How well do first-principles methods describe C3H13Cl2N3OPt (P-1)?

### Volume
| source | value | notes |
|---|---|---|
| r2SCAN+rVV10 | 9.65 Å³/atom | calculated |
| lab | 10.12 Å³/atom | 200 K, diffraction |